Computed values

Crystal; Space group; System; Functional; Remark; Result; observed
As3SbTe6; P2_1/m, #11; +2.4% biaxial strain parallel to (001); hybrid DFT (HSE06); -; theoretical band gap 0.62 eV; -
IrTi; Pm-3m, #221; under 12 GPa pressure; v2-sregTM; -; density of states within about 0.2 eV of the Fermi level 1.670 states/eV per atom; -
Ba6Bi3N2; I4/mmm; +1% uniaxial strain along [110]; HISS; doubtful: it relaxed to a cell whose proportions differ from the given one's by over 8%; theoretical band gap 0.00 eV; -
Cu2ZnSnS4; Ama2; -; PET-OMat-S (machine-learned potential); -; volume 20.5 Å³ per atom; Cu2ZnSnS4 (I-4): volume 20.02 Å³/atom (293 K, diffraction)
F2Pd; Pa-3, #205; -; DFT (PBEsol); -; volume 12.2 Å³ per atom; F2Pd (P42/mnm): volume 13.87 Å³/atom (diffraction)
ScTa2In4; I4/mmm; -; MS-PBEl; doubtful: it includes the strain energy of another functional's geometry; formation energy -0.06 eV per atom; -
AgCu5Ni2; C2/m, #12; -; PET-OMat-S (machine-learned potential); -; volume 12.3 Å³ per atom; -
Al2GaIn2N5; I-4m2, #119; -; PET-OMAD-S (machine-learned potential); without LO-TO splitting; highest zone-center phonon frequency 728 cm⁻¹; -